Calculated properties

Pt$_{2}$Co [I4/mmm]
functional: DFT (PBEsol)
mean density of states in a window of roughly ±0.4 eV centred on E$_{F}$: 1.081 states/eV per atom
spin polarization near the Fermi level: -37.22 %
largest local magnetic moment (spin contribution): 1.949 μB
orbital moment of the most magnetic element: 0.048 μB

manganese disulfide [P6$_{3}$/mmc]
functional: rev-vdW-DF2
theoretical density: 4.145 g/cm³
average nearest-neighbor distance ⟨d$_{NN}$⟩: 2.272 Å
lattice parameter a: 3.079 Å
unit-cell parameter c: 11.62 Å
mean Mn–neighbor distance (6 nearest neighbors): 2.272 Å
experiment: MnS2 (hauerite (pyrite type), Pa-3): density = 3.444 g/cm³ (calculated from lattice constants, X-ray cell)

Sc3Sb2Te [P-3m1]
functional: AM05
computed energy band gap: 0.00 eV

SbNbO$_{4}$ [Cmc2$_{1}$]
functional: HSE06 hybrid DFT
volume per atom: 13.9 Å³ per atom
experiment: SbNbO4 (Pna21): volume = 13.47 Å³/atom (diffraction)

Ca$_{2}$SnPbAsP [P4mm], superlattice with 1/1 periodicity
functional: PET-OMAD-S (machine-learned potential)
K$_{0}$: 42 GPa

SrPdAu4 [P-6m2]
functional: MS-B86bl
remark: doubtful: it includes the strain energy of another functional's geometry
E$_{f}$: -0.52 eV/atom

LaIr$_{2}$AsSi [I4mm]
functional: HSE12s+SOC
mean density of states in a window of roughly ±0.4 eV centred on E$_{F}$: 0.294 states/eV per atom

HfZrZnN [Amm2], superlattice with 1/1 periodicity
functional: DFT-LDA
mean density of states in a window of roughly ±0.4 eV centred on E$_{F}$: 0.436 states/eV per atom